Computed values

At the DFT-LDA level, Heusler TiCo2Ga (under biaxial strain of +3% in the (001) plane) (remark: doubtful) shows a V/N of 12 Å³ per atom. In experiments on unstrained TiCo2Ga (Fm-3m), the volume is 12.50 Å³/atom (diffraction).
According to HISS, CaAgZnSi2 in I-4m2 has a mean density of states in a window of roughly ±0.2 eV centred on E_F of 0.144 states/eV per atom.
According to rVV10, AlGaNP in P1 has a calculated band-gap energy of 0.0 eV.
At the DFT (r2SCAN) level, BaHfP2 in C2/m shows a mean density of states in a window of roughly ±0.4 eV centred on E_F of 0.153 states/eV per atom and a max. Γ phonon freq. (computed cell) of 321.0 cm^-1.
According to DFT (PBEsol), TiPtSi in F-43m (at 4 gigapascals) has a V/N of 16 Å³ per atom.
At the PET-OMat-S (machine-learned potential) level, BGa2As2Sb in P3m1 shows a V/N of 22 Å³ per atom.
According to DFT (r2SCAN), GaIn4P2As3 in Imm2 (+1% biaxial strain in the (001) plane) has a V/N of 26 Å³ per atom.
At the DFT (r2SCAN) level, θ-alumina (remark: without LO-TO splitting) shows a highest Γ-point phonon frequency of 848 cm^-1. Experimentally, Al2O3 (corundum, R-3c) has a highest zone-centre phonon of 751 cm⁻¹ (ceramic, Raman backscattering).